Calculated properties

A neutral missing O atom (next to 4 Y) in Y2Ru2O7 (Fd-3m) (periodic cell with 44 atoms) was studied in LDA, where its average outward breathing displacement of the defect's nearest neighbours equals 0.063 Å and its maximum host-atom displacement equals 0.173 Å. Within GGA-PBE, a neutral missing W atom in W2MoSi6 (C222) (periodic cell with 36 atoms) is found to have an average outward breathing displacement of the defect's nearest neighbours of -0.082 Å and a maximum host-atom displacement of 0.130 Å. In experiments on TiC (Fm-3m), the volume is 10.13 Å³/atom (diffraction). Within GGA-PBE, rock-salt TiC (Fm-3m) is found to have a volume per atom of 10.1 Å³/atom. Within r²SCAN, a 2D sheet of InS is found to have a CBM depth below vacuum of 4.21 eV. Pd5Ni (P-3m1) was studied in PET-OMat-S (machine-learned potential), where its lowest ω_opt(Γ) (< 0 if imaginary) equals 45.30 1/cm. A 2D sheet of TiCrCl6 (R3) (number of layers: 2) was studied in rev-vdW-DF2, where its ionization potential (IP) equals 5.42 eV. Within PBE+D3(BJ), P replacing Te (site 1 of 3) in ordered Sb2Se1.5Te1.5 (Pm) (1/12 substitution) is found to have a unit cell dimension a of 7.172 Å, a unit cell dimension b of 4.110 Å, a c-axis lattice parameter of 9.933 Å, a mean dopant–neighbour distance over the 6 closest atoms of 2.903 Å and a per-atom volume change ΔV/V_0 of -2.243 %. Within GGA-PBE, the (110) surface of half-Heusler LuPtBi (slab thickness = 4.7 Å) is found to have a workfunction of 3.60 eV. ordered Si0.125Ge0.875 (R3) was studied in GGA-PBEsol, where its theoretical band gap equals 0.00 eV. When GaAs (cubic, F-43m) is measured, the electron affinity is 4.07 eV. The (11-20) surface of wurtzite GaAs (slab thickness = 10.1 Å) was studied in r²SCAN, where its CBM depth below vacuum equals 3.90 eV. As measured, Si3N4 (phase not stated) has a mean surface energy of 1.8 J/m² (clean powder surface). The (0001) surface of β-Si3N4 (P63/m) (5.8 Å film) was studied in optB88-vdW (remark: doubtful: it includes the strain energy of another functional's geometry), where its surface energy σ equals 2.87 J/m2. Au substituting for Mg in Ca2Mg3In (R-3m) (1 in 12) was studied in PET-MAD-S 1.6 (machine-learned potential), where its substitution energy E_sub equals -1.13 eV. Within r2SCAN+rVV10, a sheet of MoSn2S6 (C2/m) (2 layers) (remark: doubtful: the cells may differ in a second way, such as a distortion that only some of them made, so their differences needn't come from the stated change) is found to have a workfunction of 5.80 eV. The (11-20) surface of gamma-MoC (P-6m2) (slab thickness = 5.8 Å) was studied in GGA-PBE, where its ⟨d_NN⟩ equals 2.092 Å, its extent of the slab's atomic coordinates along the surface normal equals 4.157 Å and its shortest interatomic distance equals 2.029 Å. The (100) surface of ordered Sc0.6In0.4N (C2/m) (slab thickness = 9.3 Å) was studied in rev-vdW-DF2, where its CBM depth below vacuum equals 3.91 eV. SnTiO4 (P312) was studied in r²SCAN (remark: doubtful), where its hole effective mass (harmonic mean over directions) equals 4.308 mₑ. CdHgS2 (P3m1) was studied in GGA-PBE, where its theoretical energy gap between occupied and unoccupied states equals 0.178 eV. Within PET-OMAD-S+D3(BJ) (machine-learned potential), ordered In0.5Ga0.5S (R3m) is found to have a bulk modulus B of 39 GPa. HfZr5N6 (C2/m) was studied in PET-OMat-S (machine-learned potential), where its volume per atom equals 12.1 Å³/atom. Cu substituting for Cd in CdCr2S4 (I41/amd) (1 in 4) was studied in BLYP (remark: doubtful: it includes the strain energy of another functional's geometry), where its substitution energy E_sub equals 1.20 eV. The (100) surface of PtNiAl2 (Pmn21) (4.1 Å film) was studied in GGA-PBE, where its surface energy σ equals 1.64 J/m2. Within GGA-PBEsol, Fe replacing Al (site 2 of 3) in GaAl6 (R-3m) (1/24 substitution) is found to have a spin polarization ratio near the Fermi energy of -7.47 %, a M_tot per cell of 1.225 μ_B and a max. atomic spin moment m_s of 1.372 μ_B. Within PBE+D3(BJ), a neutral missing Al atom in Ga2Al2P3As (Pmm2) (periodic cell with 32 atoms) (remark: doubtful: the moment doesn't fit the electron count, so bands are partly filled on this k-mesh) is found to have a M_tot per cell of 1.852 μ_B and a max. atomic spin moment m_s of 0.135 μ_B. Within GGA-PBEsol, Cl substituting for O (site 5 of 5) in NbVO5 (Cc) (1 in 20) (remark: doubtful) is found to have a max. atomic spin moment m_s of 0.451 μ_B. The (100) surface of ordered Sn0.5Ge0.5 (Fmmm) (slab thickness = 5.5 Å) was studied in GGA-PBE (remark: doubtful), where its electronic density of states near the Fermi level (within about 0.2 eV) equals 0.446 states/eV per atom. Within GGA-PBE, Rb2Bi2Al2O7 (P-3m1) is found to have a theoretical band gap of 3.17 eV. Within GGA-PBE, PbSn4Te5 (I4/mmm) is found to have a volume per atom of 33.3 Å³/atom. Within GGA-PBE, NaCaLaI6 (P312) is found to have an elastic stiffness constant C13 of 12.77 GPa, an elastic stiffness constant C33 of 23.49 GPa and an elastic stiffness constant C44 of 9.40 GPa. A 2D sheet of BiIn2SbTe6 was studied in GGA-PBE (remark: doubtful), where its CBM depth below vacuum equals 5.07 eV. Within GGA-PBEsol, a 2D sheet of Sb2Se2S is found to have a theoretical band gap of 1.02 eV. Within PBE+D3(BJ), a sheet of NbCoTe2 (P21/c) (1 layer) is found to have a formation energy per atom of -0.25 eV per atom. The (11-20) surface of InAlAsSb (P3m1) (slab thickness = 6.5 Å) was studied in GGA-PBEsol, where its ⟨d_NN⟩ equals 2.540 Å, its extent of the slab's atomic coordinates along the surface normal equals 4.868 Å and its shortest interatomic distance equals 2.416 Å.